Calculated properties

VOCl (space group P2/c, #13) by rev-vdW-DF2 => mass density 3.676 g/cm³, mean nearest-neighbor separation 2.074 angstrom, unit-cell parameter a 3.202 angstrom, unit-cell edge length b 7.478 angstrom, lattice parameter c 4.985 angstrom, cell angle beta (conventional cell) 129.2 deg [experiment: a = 3.29 Å (2 K, neutron powder diffraction, on the paper's own axes); VOCl (FeOCl type, Pmmn): density = 3.44 g/cm³ (293 K, pycnometry)]
La2Y2Lu2O9 (lanthanum yttrium lutetium oxide) (space group P3m1, #156), under uniaxial strain of +1.2% in the [0001] direction by DFT-r2SCAN => mean transverse strain ε_trans -0.313 %
Al2AsSb (space group P-4m2) by SevenNet-0+D3(BJ) (machine-learned potential) => elastic constant C44 28.20 GPa, Voigt-Reuss-Hill Poisson ratio ν_VRH 0.342, empirical-model Hv 3.332 GPa, longitudinal sound velocity v_l (polycrystalline) 4.755 km/s, shear sound speed (polycrystalline) 2.330 km/s, elastic Debye temperature θ_D 264.4 K
TlGaSeTe (space group P3m1, #156) by PET-OMAD-S+D3(BJ) (machine-learned potential) => lowest optical phonon frequency at Γ (imaginary shown as negative) 19.81 1/cm
CdSnO2 (cadmium tin oxide) (space group P4mm, #99), pressure: 3 GPa by rev-vdW-DF2 => mean atomic volume 16 Å^3/atom
MgGeN2 (space group P3m1), -1% biaxial strain in the (0001) plane by HSE03 => theoretical VBM–CBM gap 1.1 eV [experiment: MgGeN2 (Pna21): band gap = 4.28 eV (film, optical transmittance)]
SnSi9 (space group I-4) by GFN1-xTB (tight binding) => lowest optical phonon frequency at Γ (imaginary shown as negative) 98.94 1/cm
PbSi2C3 (space group Imm2, #44), under uniaxial strain of +2.4% in the [010] direction by PET-MAD-S 1.6+D3(BJ) (machine-learned potential) => lowest optical phonon frequency at Γ (imaginary shown as negative) 157.1 1/cm
Ba5TbV4O15 (barium terbium vanadium oxide) (space group P1, #1) by PBE+U => unit-cell parameter a 5.767 angstrom, unit-cell edge length b 5.800 angstrom, lattice parameter c 12.32 angstrom
IrPtAl2 (space group P4/mmm) by WC => average DOS within approximately ±0.2 eV of the Fermi level 0.239 states/eV per atom, mean Fermi velocity ⟨v_F⟩ 8.634 10⁵ m/s
CsSbNb2O7 (space group P4/mmm, #123) by HSE06@PBE => theoretical minimum vertical band gap 3.844 eV
beta-Ni3Sb (space group Fm-3m) by DFT-PBE (remark: without LO-TO splitting) => maximum zone-center phonon frequency (no LO-TO splitting) 220 1/cm
Mg2Zn3O5 (magnesium zinc oxide) (space group Cm, #8), (001) plane strained biaxially by +2.4% by rigid-ion Morse (force field) => ΔE vs. the undeformed cell 4.162 meV atom⁻¹, mean in-plane normal stress in the tension-positive convention 2.228 GPa
Hg3S2Se (space group P3m1, #156) by DFT-PBEsol (remark: doubtful) => mean nearest-neighbor separation 2.564 angstrom, lattice parameter c 10.37 angstrom
BiMnS3 (space group C2/m) by rev-vdW-DF2 => minimum first-shell distance around Bi 2.713 angstrom, longest Bi–neighbour distance in the first coordination sphere 2.773 angstrom
Cr2FeRuN (space group P4/mmm), at 1.5 GPa by DFT-PBE => mean atomic volume 11 Å^3/atom